Computed values

Formula & Space group & Case & measured & Theory & Remark & Result \\
\hline
LuFrSe$_{2}$ (11$\bar{2}$0) & R$\bar{3}$m & 10.3 Å thin film & - & r²SCAN+rVV10 & - & computed band-gap energy 2.1 eV \\
Sn$_{2}$Sc$_{3}$LaSr$_{2}$O$_{12}$ & R3 & - & - & DFT-r2SCAN & - & hole effective mass (harmonic mean over directions) 1.950 m₀; enthalpy of mixing ΔH$_{mix}$ from the R3 end members SrLa$_{2}$SnO$_{6}$ and SrSc$_{2}$SnO$_{6}$ -28.51 meV atom⁻¹ \\
Ge$_{2}$Si$_{3}$C$_{2}$ & Cm & neutral germanium-site vacancy (V$_{\mathrm{Ge}}$) (site 3 of 4), 42 atoms/cell & - & DFT-HSE06 & doubtful: the run may have ended in a false, metastable or unconverged electronic or spin state & D(E) averaged from about 0.4 eV below to about 0.4 eV above E$_{F}$ 0.169 states/eV per atom \\
Al$_{2}$Ge$_{2}$O$_{7}$ & Fd$\bar{3}$m & - & Al2Ge2O7 (C2/c): volume 11.39 Å³/atom (diffraction) & DFT-HSE06 & - & volume per atom 9 Å3/atom \\
CrB-type SrGe & Cmcm & (001) surface, 6.2 Å film & - & vdW-DF3-opt2 & doubtful: it includes the strain energy of another functional's geometry & surface energy per unit area 0.8 J/m² \\
IrGe (110) & Pnma & 9.0 Å thin film & - & DFT-r2SCAN & - & work function φ 4.7 eV \\
VNi2Al3 & P4/mmm & - & - & rMS-RPBEl & doubtful: it includes the strain energy of another functional's geometry & enthalpy of formation -0.5 eV atom⁻¹ \\
Nb8Ir & Fmmm & (010) surface, 9.7 Å film & - & DFT-HSE06 & - & computed band-gap energy 0.0 eV \\
Zn$_{7}$S$_{4}$Se$_{3}$ & R3 & iodine-for-selenium substitution (I$_{\mathrm{Se}}$), site fraction 1/6 & - & DFT-HSE06 & - & computed maximum gap around the Fermi energy 2.721 eV; computed gap between the highest occupied and lowest unoccupied levels 0.000 eV \\
RuLa$_{2}$CaO$_{6}$ & P2$_{1}$/c & neutral calcium on the ruthenium site (Ca$_{\mathrm{Ru}}$), 40-atom supercell, elemental reference states & - & r²SCAN+D3(BJ) & doubtful: it includes the strain energy of another functional's geometry & E$_{form}$ -3.4 eV \\
Al$_{6}$PAs$_{4}$Sb & Pm & germanium-for-antimony substitution (Ge$_{\mathrm{Sb}}$), site fraction 1/4 & - & r²SCAN+D3(BJ)-ATM+SOC & doubtful: it includes the strain energy of another functional's geometry & ΔE$_{sub}$ 0.8 eV \\
Ge$_{2}$SiC & Pm & neutral carbon-site vacancy (V$_{\mathrm{C}}$) (site 1 of 3), 24 atoms/cell & - & GFN1-xTB (tight binding) & - & D(E) averaged from about 0.4 eV below to about 0.4 eV above E$_{F}$ 0.199 states/eV per atom \\
PtCs$_{2}$F$_{4}$Cl$_{2}$ & I4/mmm & rubidium-for-cesium substitution (Rb$_{\mathrm{Cs}}$), site fraction 1/8 & - & HSE03 & - & computed maximum gap around the Fermi energy 3.237 eV; computed gap between the highest occupied and lowest unoccupied levels 3.237 eV \\
NiFe$_{8}$ (110) & I4/mmm & 11.9 Å thin film & - & PET-OMat-S (machine-learned potential) & - & surface energy per unit area 2.5 J/m² \\
CdPbS2 & C2/m & - & - & SCAN+rVV10 & doubtful: the cell and its end members may not have kept one structure & enthalpy of mixing ΔH$_{mix}$ from the Fm$\bar{3}$m end members PbS and CdS 21.92 meV atom⁻¹ \\
CoRb$_{5}$TeO$_{2}$ & P4/mmm & neutral rubidium-site vacancy (V$_{\mathrm{Rb}}$) (10-fold site), 36 atoms/cell & - & r²SCAN+rVV10 & - & total spin magnetic moment of the cell 9 μB; largest atomic spin magnetic moment 1.911 μB \\
ZnRh$_{3}$Ca$_{2}$ & R$\bar{3}$m & gallium-for-zinc substitution (Ga$_{\mathrm{Zn}}$), site fraction 1/4 & - & vdW-DF3-opt2 & - & D(E) averaged from about 0.4 eV below to about 0.4 eV above E$_{F}$ 0.819 states/eV per atom \\
AlGaS$_{3}$ (010) & Pnma & 5.3 Å thin film & - & DFT-PBEsol & - & VBM depth below vacuum 6.4 eV \\
TaRu5Si4 & P4/mmm & (101) surface, 8.6 Å film & - & DFT-r2SCAN & - & nearest-neighbor distance averaged over all atoms 2.437 angstrom; film thickness (nucleus to nucleus) 7.616 angstrom; shortest interatomic distance 2.331 angstrom \\
AlBiTe$_{3}$ (010) & P2$_{1}$/m & 12.4 Å thin film & - & r²SCAN+D3(BJ)-ATM & - & electron affinity χ 4.1 eV \\
Bi$_{2}$AuAg$_{2}$K$_{2}$Fr & C2/m & - & - & DFT-r2SCAN & - & elastic Debye temperature θ$_{D}$ 126.2 K \\
Ca2MnBr6 & C2/m & sheet, 1 layer & - & DFT-HSE06 & doubtful: it includes the strain energy of another functional's geometry & enthalpy of formation -2.0 eV atom⁻¹ \\
Ni$_{2}$Ge (dinickel germanide) & P6$_{3}$/mmc & antimony-for-germanium substitution (Sb$_{\mathrm{Ge}}$), site fraction 1/12 & - & DFT-r2SCAN & - & D(E) averaged from about 0.4 eV below to about 0.4 eV above E$_{F}$ 0.558 states/eV per atom \\
Zr2NbSe6 & C2/m & sheet, 1 layer & - & DFT (LDA) & - & work function φ 5.5 eV \\